NaB15 (Imma) was studied in revPBE+D3, where its cell length a equals 5.779 Å, its lattice parameter b equals 10.203 Å and its lattice parameter c equals 8.319 Å. In the lab, it shows a = 5.847, b = 10.298, c = 8.415 Å (diffraction, on the paper's own axes).

Cs2CdGe3Se8 (P212121, #19) was studied in DFT (PBE), where its cell length a equals 7.898 Å and its lattice parameter b equals 13.832 Å. Experiment gives it a = 7.705, b = 12.682, c = 17.821 Å (293 K, diffraction, on the paper's own axes).

Within SCAN, beta-Ag8SnSe6 (remark: it relaxed far from the starting structure) is found to have a cell length a of 8.027 Å, a lattice parameter b of 7.805 Å and a lattice parameter c of 11.022 Å. In the lab, it shows a = 7.917, b = 7.822, c = 11.045 Å (on the paper's own axes).

Within vdW-DF2, Zr5Sn3 (P63/mcm, #193) is found to have a cell length a of 8.708 Å and a lattice parameter c of 5.929 Å. In the lab, it shows a = 8.46, c = 5.78 Å (D8_8 type, single crystal, X-ray diffraction).

Within DFT (PBE), Tl2TeI6 (P21/c, #14) is found to have a cell length a of 8.004 Å, a lattice parameter b of 8.807 Å, a lattice parameter c of 13.809 Å and a lattice angle β of 124.63 °. As measured, it has a = 7.765, b = 8.174, c = 13.756 Å (X-ray powder diffraction, on the paper's own axes).

Within rev-vdW-DF2, Y5Sn3 (P63/mcm, #193) is found to have a cell length a of 8.910 Å and a lattice parameter c of 6.526 Å. Measurements on it find a = 8.902, c = 6.536 Å (diffraction).

L12 PdCu3 (Pm-3m, #221) was studied in HSEsol, where its cell length a equals 3.664 Å. As measured, it has a = 3.722 Å (L1_2).

C14 Laves phase TiCr2 was studied in r2SCANh, where its cell length a equals 4.871 Å and its lattice parameter c equals 7.778 Å. In the lab, TiCr2 (P63/mmc) shows a = 4.942, c = 7.992 Å (powder XRD).